Calculated properties

- CaBe2Ge2-type As2Ni2Pr (100) surface, spin-unpolarized: r²SCAN surface formation energy 1.1 J/m²
- ThFe2Al10 (Cmcm): r²SCAN formation energy per atom -0.3 eV per atom
- Zn2NI (Pnma): HSE computed lowest direct bandgap 3.00 eV
- rhombohedral Al4C3 (R-3m), N on C's site: a hydrogen-like model (on r2SCAN's band mass) (remark: a hydrogen-like estimate) donor ionisation energy EC − ED calculated with DD-RSH-CAM 0.02 eV, depth of the deepest CTL from the closest band edge (DD-RSH-CAM functional) 0.02 eV
- ordered inverse spinel Mg2O4Ti: r²SCAN formation energy per atom -3.2 eV per atom [experiment: Mg2O4Ti (Fd-3m): formation enthalpy -2164 kJ/mol (298 K)]
- La2SiN3 (C2/m): a fit to the RPA's screening (on r2SCAN's bands) range-separation parameter μ 1.33 Å⁻¹
- AgCl6Cs2In double perovskite (Fm-3m): r²SCAN ρ 4.00 g/cc, energy relative to competing phases -17 meV/atom, E_coh 3.13 eV per atom
- HfTaRe2 (Fm-3m), (311) surface: r²SCAN surface formation energy 3.5 J/m²
- Bi2S2Te (R-3m): AMSET without the carriers' screening of phonons (r2SCAN's bands fitted to HSE06's, with spin-orbit coupling) μe (AMSET, 300 K) 352 cm²/(V s), AMSET-calculated power factor (PF) at room temperature, maximised over electron concentration 3.7 μW/(cm K²), S (AMSET, ne = 10¹⁹ cm⁻³, T = 300 K) -103 μV K⁻¹, zT_max (n-type, 300 K, assumed κ_lat) 0.10, second-best-axis μn at room temperature computed with AMSET 502 cm²/(V s), polar optical phonon scattering rate of electrons in the pure crystal at room temperature 36.9 per ps
- Hf6N (2-1-11) surface (P-31m): r²SCAN work function Φ 3.9 eV
- CaLaCrMoO6 (Pc): r²SCAN formation energy per atom -2.9 eV per atom
- AgCsSn3 (I4mm): r2SCAN+rVV10 net spin moment 0.0 μB/atom
- ilmenite-type O3TiZn: BSE on r2SCAN oxygen K-edge XANES linear dichroic signal 1.18 Mb, Bethe-Salpeter exciton binding energy Eb of the first O 1s absorption peak 1.5 eV
- MoN3Y (C2/c): HSE maximum directional lattice thermal conductivity κ_lat at room temperature (BTE with HSE06 force constants) 9.78 W/mK
- AgRhS2 (R3m): r2SCAN+rVV10 ρ 6.37 g/cc, energy relative to competing phases 27 meV/atom, E_coh 4.21 eV per atom
- Hg2MgTb3 (Cmmm): r²SCAN ρ 9.67 g/cc, energy relative to competing phases 35 meV/atom, N(EF) 0.72 per eV per atom
- Li7O6Ta (R3): r²SCAN aa component of the lattice thermal conductivity tensor at room temperature (BTE with r2SCAN force constants) 3.36 W/mK, κ_lat,b (300 K, BTE, r2SCAN) 3.36 W/mK, r2SCAN BTE lattice thermal conductivity along c at room temperature 4.65 W/mK, Λ at κ_cum/κL = 0.5 (r2SCAN phonon BTE, 300 K) 27.3 nm, κL (avg., isotopically pure, 300 K, r2SCAN-BTE) 3.80 W/mK, four-phonon scattering fraction for heat-carrying modes at room temperature from the Boltzmann transport equation with r2SCAN 7.3 %
- α-P2Zn (P4_32_12): Boltzmann equation in r2SCAN proportion of κL due to wave-like phonon tunnelling at room temperature (Boltzmann equation, r2SCAN) 1.00 %, lattice thermal conductivity anisotropy ratio κ_max/κ_min at room temperature (BTE, r2SCAN) 1.14, κ_lat along the lowest-conductivity axis (T = 300 K, BTE, r²SCAN) 17.91 W/mK, r2SCAN Boltzmann-equation mean phonon linewidth relative to frequency at room temperature 0.70 %, BTE-calculated mean phonon thermal conductivity κph at room temperature using the r²SCAN functional 19.63 W/mK, direction-averaged κL (r2SCAN, 300 K, 20 nm grains) 2.31 W/mK [experiment: thermal conductivity 14 W/(m K) (single crystal, 300 K)]
- Bi6O12Te (R-3): BSE on r2SCAN oxygen K-edge XANES linear dichroic signal 0.91 Mb, Bethe-Salpeter exciton binding energy Eb of the first O 1s absorption peak -0.2 eV
- LaRuSi (P4/nmm): r2SCAN+rVV10 shear modulus 41 GPa, tensile modulus 105 GPa
- CdCsLaTe3 (Cmcm): r2SCAN+rVV10 aa component of the lattice thermal conductivity tensor at room temperature (BTE with r2SCAN force constants) 1.33 W/mK, κ_lat,b (300 K, BTE, r2SCAN) 0.38 W/mK, r2SCAN BTE lattice thermal conductivity along c at room temperature 0.84 W/mK, Λ at κ_cum/κL = 0.5 (r2SCAN phonon BTE, 300 K) 13.2 nm, κL (avg., isotopically pure, 300 K, r2SCAN-BTE) 0.85 W/mK, four-phonon scattering fraction for heat-carrying modes at room temperature from the Boltzmann transport equation with r2SCAN 14.3 %
- MoTe2 (P2_1/m): r²SCAN root-mean-square Fermi speed ⟨v_F²⟩^(1/2) 2.74 10⁵ m/s, ωp,a 1.36 eV, intraband plasma frequency for b-axis polarisation 1.57 eV, plasma frequency for light polarized along c 1.10 eV, r2SCAN mean in-plane plasma frequency ωp,∥ 1.47 eV
- Cu7Zn9 (Pm-3m): r²SCAN 633 nm reflectivity contrast between light polarizations 0 points, a* minus b* in the CIE L*a*b* colour space 33.6
- Cu2O2S2Sr2Zn (107) surface (I4/mmm): r2SCAN+rVV10 surface formation energy 1.0 J/m²
- karrooite (MgO5Ti2): HSE computed VBM–CBM gap 4.5 eV [experiment: band gap 3.6 eV (298 K)]
- SrSn3S4 (R-3m): r²SCAN shear modulus 32 GPa, tensile modulus 80 GPa
- BaBS3 (P1): HSE06, on the structure from r2SCAN+rVV10 ε∞ (HSE06) 4.25
- MgTe4Y5 (I4/m): r2SCAN+rVV10 volume per atom 29 Å³ per atom
- BaGaIO6 (P312), (0001) surface: r²SCAN surface formation energy 0.9 J/m²
- InNb4Ti (Cmmm): r²SCAN formation energy per atom -0.1 eV per atom
- Se2Si (I-42d): a calculation of effective masses (r2SCAN on HSE06+D3's structure, without spin-orbit coupling) energy separation between the CBM and the opposite-spin conduction band edge 0.00 eV, energy separation to the next conduction band at the CBM 0.81 eV, closest approach in energy of the top valence band to the next lower band around the VBM 0.29 eV, hole effective mass in the lightest direction 0.97 m0, largest principal effective mass of holes 1.10 m0, energy separation between the VBM and the opposite-spin valence band edge 0.00 eV
- Ni5SnAs2 (I4/mmm): r²SCAN net spin moment 0.0 μB/atom